First-principles data

Ho2O2S (P-3m1), temperature: 300; Boltzmann equation in PET-OMat, on a structure that the potential relaxed and DFT didn't; fractional contribution of the wave-like channel to κ_ph at T = 300 K from the BTE using a machine-learning potential (MLP): 0.66 %; relative contribution of four-phonon processes to the scattering of heat-carrying modes at 300 K, from the Boltzmann transport equation with a machine-learned potential: 5.2 %; MFP below which phonons contribute 50% of κ_lat at 300 K (ML potential, BTE): 46.8 nm; aa component of the lattice thermal conductivity tensor at 300 K (phonon Boltzmann equation, ML interatomic potential): 15.08 W/(m K); κ_ph,b (300 K, MLIP + BTE): 15.08 W/(m K); κ_ph ∥ c (300 K, BTE, ML potential): 8.52 W/(m K)
beta-NaFeO2-type GaLiS2; r2SCAN+rVV10; rigidity modulus: 24 GPa; elastic modulus: 62 GPa
B2 CoZr; r²SCAN; maximum on-site magnetic moment: 1.50 μB; magnetic polarization J: 0.35 T; unsigned degree of spin polarisation at E_F: 56 %; energetic preference for ferromagnetism over the lowest-lying alternative ordering: 17 meV per magnetic atom
ZnAu3 (R2); G₀W₀@r2SCAN; inelastic lifetime τ of 2 eV electrons in the G0W0 approximation: 18.2 fs; G0W0 electron inelastic mean free path at 2 eV: 20.1 nm; G0W0 electron inelastic mean free path at 5 eV: 3.6 nm; hot-hole lifetime at 2 eV (G0W0): 24.1 fs; hole IMFP at 2 eV (G0W0): 15.0 nm
W3Si4 (I4/mmm); the Boltzmann equation for a metal (on r2SCAN's electron-phonon coupling, with PBEsol's spin-orbit correction); conduction-electron mean free path at 300 K calculated with r2SCAN plus any correction for spin-orbit interaction: 16.9 nm; intrinsic (phonon-limited) resistivity ρ at 300 K: 23.61 micro-ohm cm; 300 K resistivity of 8-nm-wide square nanowires from r2SCAN, corrected for spin-orbit interaction where applicable: 42.7 micro-ohm cm; electron transport relaxation time τ_tr at 300 K (Drude model, r2SCAN, incl. any SOC correction): 31.9 fs; ρ_max/ρ_min over directions (r2SCAN, SOC-corrected where applicable): 1.48; minimum over directions of the phonon-limited resistivity ρ at 300 K (r2SCAN, with SOC correction if any): 18.52 micro-ohm cm
LiNbO3-type InFeO3 (R3c, #161); r²SCAN; mass density: 6.43 g/cc; energy above the lowest-energy combination of other phases: 48 meV per atom; cohesive energy (E_coh): 4.84 eV per atom
cubic Pd8Er3Sb4(110) surface (Fm-3m, #225); r²SCAN; surface energy γ: 1.13 J m-2
hexagonal BaGaBO3F2 (P63/m, #176), start: r²SCAN; GW (G₀W₀@r2SCAN); calculated band gap E_g: 8.61 eV
monoclinic Pd2BaS4 (P21/m, #11); r²SCAN; mass density: 5.05 g/cc; energy above the lowest-energy combination of other phases: -24 meV per atom; cohesive energy (E_coh): 4.15 eV per atom
hexagonal AlZnEr (P63/mmc, #194); r2SCAN, from the optical spectrum; Drude plasma energy ħω_p: 4.78 eV
TaNb4C4 (C2/m); r2SCAN+rVV10; formation energy from the elements: -0.71 eV per atom
GeSiTe3 (P-31m); r²SCAN; rigidity modulus: 10 GPa; elastic modulus: 27 GPa
tetragonal In2CuAsTe2 (I-4m2, #119); r2SCAN+rVV10; formation energy from the elements: -0.34 eV per atom
hexagonal ZnHf4C2N (P63/mmc, #194); r²SCAN; formation energy from the elements: -1.10 eV per atom
hexagonal PtBa (P63/mmc, #194); PBEsol; formation energy from the elements: -0.74 eV per atom
hexagonal MoTiN2 (P-6m2, #187); HSE06; mass density: 7.49 g/cc
Sr4BiNTe (P4/nmm); r2SCAN+rVV10; formation energy from the elements: -1.34 eV per atom
filled skutterudite Fe4LaAs12; r²SCAN; product of bulk resistivity and electron mean free path: 67.9 10⁻¹⁶ Ω m²; ρλ figure of merit along the optimum axis: 67.9 10⁻¹⁶ Ω m²; ρ × λ (worst-case axis): 67.9 10⁻¹⁶ Ω m²; majority-minus-minority spin polarisation of the current: -53 %
Sr3As4O12 (Im-3m); r²SCAN; rigidity modulus: 109 GPa; elastic modulus: 270 GPa
monoclinic NiAg2F6 (P21/c, #14); r²SCAN; maximum on-site magnetic moment: 1.39 μB; magnetic polarization J: 0.00 T; energetic preference for ferromagnetism over the lowest-lying alternative ordering: -64 meV per magnetic atom
monoclinic ordered CdSnSb0.5P1.5 (C2, #5); Boltzmann equation in r2SCAN+rVV10; r2SCAN BTE coherent share of κ_lat at 300 K: 0.55 %; ratio of κ_L in the most conductive direction to that in the least conductive at 300 K (Boltzmann transport, r²SCAN): 1.21; lattice thermal conductivity along the least conductive direction at 300 K (BTE, r2SCAN): 7.62 W/(m K); mean relative phonon linewidth at 300 K (BTE, r2SCAN): 0.83 %; average κ_L at 300 K (BTE, r2SCAN): 8.38 W/(m K)
CaMg2Bi2 (P-3m1), temperature: 300, grain: 20; PBEsol; c-axis lattice thermal conductivity at 300 K (BTE, PBEsol): 4.14 W/(m K); vs measured: thermal conductivity 2.9 W/(m K) (polycrystal, 302 K, less the electrons' part)
tetragonal RhFeLaSi2 (I-4m2, #119); r²SCAN; mass density: 6.81 g/cc; energy above the lowest-energy combination of other phases: 42 meV per atom; cohesive energy (E_coh): 5.46 eV per atom; total density of states (TDOS) at E_F: 0.58 per eV per atom
cubic RhGdTe(210) surface (F-43m, #216); r²SCAN; surface energy γ: 1.04 J m-2